Q: What does DFT (PBEsol) give for Co3 Cu6 Ti2 Zr1 [Fmmm]?
A: The volume is 12.3 Å³ per atom.

Task: estimate the DFT (PBEsol) result for Cd1 Hg5 Mg4 Te10 [C2].
Answer: volume 34.0 Å³ per atom

Task: estimate the DFT (r2SCAN) result for Cu2 Se1 Si1 Te2 [Cmc2_1].
Answer: volume 24.1 Å³ per atom

Q: What does PET-MAD-S 1.6 (machine-learned potential) give for Ru5 Si4 Ti1 [P4/mmm]?
A: The volume is 12.8 Å³ per atom.

Task: estimate the r2SCAN+D3(BJ) result for FrYO2 [P63/mmc].
Answer: volume 19.0 Å³ per atom

Task: estimate the DFT (r2SCAN) result for Co2 Mn1 Ni1 [P4/mmm] (remark: doubtful: it relaxed to a cell whose proportions differ from the given one's by over 8%).
Answer: volume 11.5 Å³ per atom

Task: estimate the hybrid DFT (HSE06) result for SrLaCuSe3 [P21/m].
Answer: volume 27.7 Å³ per atom

Task: estimate the PET-OMAD-S (machine-learned potential) result for Ge2 Nb2 Si4 Ta1 [P1].
Answer: volume 14.9 Å³ per atom

Task: estimate the DFT (r2SCAN) result for As1 Sc4 Se2 Te2 [C2/m].
Answer: volume 24.7 Å³ per atom

Q: What does DFT (PBEsol) give for TaS2 [P42/mnm]?
A: The volume is 19.7 Å³ per atom.
When TaS2 (Fmm2) is measured, the volume is 35.06 Å³/atom (diffraction).

Task: estimate the r2SCAN+rVV10 result for beta-ZnMoO4.
Answer: volume 10.8 Å³ per atom
Measurements on ZnMoO4 (P-1) find a volume of 14.27 Å³/atom (diffraction).

Q: What does DFT (r2SCAN) give for Mg2Ag3PdZn2 [Fmmm]?
A: The volume is 16.1 Å³ per atom.